Crystal	Symmetry	System	Theory	Remark	Result	measured
Ca4 Eu1 Ni5	P2$_{1}$/m	-	PBE+U	-	cell volume per atom 22 Å³ per atom	-
ordered Ge$_{0.75}$Si$_{0.25}$O$_{2}$	Immm	-	PBE	-	a-axis length 5.706 angstrom; lattice parameter b 6.250 angstrom; lattice parameter c 6.272 angstrom; calculated density 5.553 g cm⁻³; average nearest-neighbor distance ⟨d$_{NN}$⟩ 1.847 angstrom; shortest Si–neighbor distance in the first coordination shell 1.796 angstrom	-
ordered PbSe$_{0.5}$Te$_{0.5}$	R$\bar{3}$m	-	SevenNet-l3i5 (machine-learned potential)	-	heat of formation -0.5 eV per atom	-
Mg2TiGeO6	R3	on the lattice of Mg2SnGeO6	PBE	-	calculated E$_{g}$ (direct) 3.023 eV	-
O6 Si2 Ti1	C222	biaxially strained by -1.5% in the (001) plane	PBEsol	without LO-TO splitting	highest Γ-point phonon frequency 1165 cm⁻¹	-
Pb2TiSnO6	Pmm2	-	PBE	-	a-axis length 4.023 angstrom; lattice parameter b 7.982 angstrom; lattice parameter c 4.311 angstrom; calculated density 8.120 g cm⁻³; average nearest-neighbor distance ⟨d$_{NN}$⟩ 2.061 angstrom	-
ordered TiSi$_{0.5}$Ge$_{0.5}$	P2/m	-1.2% uniaxial deformation along [100]	PET-OMat-S (machine-learned potential)	-	wavenumber of the lowest-lying optical phonon at the Brillouin zone centre (negative if imaginary) 93.78 cm⁻¹	-
Co1 P1 Se3	R$\bar{3}$	-	LDA	doubtful: it includes the strain energy of another functional's geometry	heat of formation -0.2 eV per atom	-
Ga1 Ge1 In1	P6$_{3}$/mmc	-	PBE+D3	doubtful	electronic DOS in a window of about ±0.2 eV centered on the Fermi energy 0.385 states/eV per atom	-
ordered In$_{0.5}$Ga$_{1.5}$O$_{3}$	R3	+1.5% [0001] uniaxial strain, lateral dimensions fixed	PBEsol	-	average nearest-neighbor distance ⟨d$_{NN}$⟩ 1.963 angstrom; shortest In–neighbor distance in the first coordination shell 2.091 angstrom; maximum first-shell bond length around indium 2.265 angstrom	-
Ga1 In1 N1 Sb1	P3m1	biaxially strained by -3% in the (0001) plane	PBEsol	-	cell volume per atom 21 Å³ per atom	-
rhombohedral MgSnSb2	R3m	on the lattice of MgSnBi2	LDA	doubtful	electronic DOS in a window of about ±0.2 eV centered on the Fermi energy 0.223 states/eV per atom	-
La3 O6 Sc1	P3m1	-	LDA	-	cell volume per atom 14 Å³ per atom	-
Ge1 S1	-	freestanding sheet, under an in-plane biaxial strain of -0.5%	PBEsol+D3(BJ)	doubtful: it relaxed to a cell whose proportions differ from the given one's by over 8%	conduction band minimum below the vacuum level 3.4 eV	-
8H-ZnS	P63mc	-	GLLB-SC	-	calculated E$_{g}$ (direct) 3.770 eV	band gap 3.83 eV (8H)
ordered Ga$_{0.8}$Al$_{0.2}$P$_{0.4}$As$_{0.6}$	R3m	biaxially strained by -2.25% in the (0001) plane	PBEsol	-	strain component in the direction normal to (0001) 1.107 %	-
ordered In$_{0.2}$Al$_{0.8}$As$_{0.8}$Sb$_{0.2}$	Imm2	-	MACE-MPA-0 (machine-learned potential)	-	wavenumber of the lowest-lying optical phonon at the Brillouin zone centre (negative if imaginary) 52.13 cm⁻¹	-
ordered Hf$_{0.25}$Zr$_{0.25}$Ti$_{0.5}$N	Cmmm	+4.5% equibiaxial strain in (001), other strain components zero	PET-OMAD-S (machine-learned potential)	-	E$_{strained}$ − E$_{unstrained}$ 71.85 meV per atom; average in-plane stress (σ$_{xx}$ + σ$_{yy}$)/2 (tensile > 0) 21.98 GPa	-
Y2AlSi2	Immm	+1.5% biaxial strain in the (001) plane, other dimensions held	PET-OMat-S (machine-learned potential)	-	E$_{strained}$ − E$_{unstrained}$ 5.460 meV per atom; average in-plane stress (σ$_{xx}$ + σ$_{yy}$)/2 (tensile > 0) 2.784 GPa	-
rock-salt SnTe	Fm$\bar{3}$m	-	PET-OMAD-S (machine-learned potential)	-	G$_{H}$ 21.77 GPa; aggregate Young's modulus Y (VRH) 55.97 GPa; second-order elastic constant C$_{11}$ 123.5 GPa; second-order elastic constant C$_{12}$ 3.61 GPa; second-order elastic constant C$_{44}$ 9.26 GPa; VRH Poisson's ratio 0.286	shear modulus 19.7 GPa (ultrasonic pulse echo), Young's modulus 51.2 GPa (ultrasonic pulse echo), C11 112.5 GPa (298 K), C12 7.5 GPa (298 K), C44 11.72 GPa (298 K), Poisson's ratio 0.267 (isotropic average of measured elastic constants)
Al2 Te4 Zn1	-	freestanding sheet	WC	doubtful	E$_{vac}$ − E$_{F}$ 3.2 eV	-
Pd8In3Sn	P-6m2	at 4 GPa	SCAN	-	electronic DOS in a window of about ±0.4 eV centered on the Fermi energy 0.353 states/eV per atom	-
Mo3 Nb1 Ta1	Cm	+2% uniaxial deformation along [010]	PBEsol	-	electronic DOS in a window of about ±0.2 eV centered on the Fermi energy 0.546 states/eV per atom; E$_{strained}$ − E$_{unstrained}$ 6.369 meV per atom; applied uniaxial stress (σ > 0 for tension) 6.503 GPa	-
Mn1 Zn4	Im$\bar{3}$m	-1% uniaxial deformation along [001]	PBEsol	not the ground state	maximum atom-resolved spin moment 2.777 μB; E$_{strained}$ − E$_{unstrained}$ -0.055 meV per atom; applied uniaxial stress (σ > 0 for tension) 0.101 GPa	-
ordered Sn$_{0.4}$Ge$_{0.6}$S	C2/m	-	PET-OMat-S (machine-learned potential)	-	cell volume per atom 22 Å³ per atom	-
Ca3 O4 Zn1	Imm2	-	MACE-MPA-0 (machine-learned potential)	-	cell volume per atom 16 Å³ per atom	-
In3 O6 Sc1	R3	-	PBE	-	heat of formation -2.0 eV per atom	-
Br1 N1 Zr1	-	freestanding sheet, under an in-plane biaxial strain of +1%	LDA	-	average nearest-neighbor distance ⟨d$_{NN}$⟩ 2.331 angstrom; distance between the outermost atomic planes 5.827 angstrom; shortest Br–neighbor distance in the first coordination shell 2.732 angstrom; maximum first-shell bond length around bromine 2.732 angstrom	-
Co2 Cu2 Ni3	Cm	-	EAM (force field)	without LO-TO splitting	highest Γ-point phonon frequency 306 cm⁻¹	-
ordered Ta$_{0.5}$Nb$_{0.5}$VO$_{5}$	Pm	+2% uniaxial deformation along [010]	PBE	-	hole effective mass (harmonic mean over directions) 2.478 m_0; E$_{strained}$ − E$_{unstrained}$ 3.047 meV per atom; applied uniaxial stress (σ > 0 for tension) 3.810 GPa	-
ordered SrHf$_{0.5}$Ti$_{0.5}$O$_{3}$	P4/mmm	P = 9 GPa	PBE	-	a-axis length 3.993 angstrom; lattice parameter c 7.920 angstrom; calculated density 6.544 g cm⁻³; average nearest-neighbor distance ⟨d$_{NN}$⟩ 2.120 angstrom; shortest Ti–neighbor distance in the first coordination shell 1.904 angstrom; maximum first-shell bond length around titanium 1.996 angstrom	-
Fe2Pt2PdNi	Cm	+2.4% uniaxial strain along [100]	LDA	-	magnetic moment 1.2 Bohr magnetons per atom	-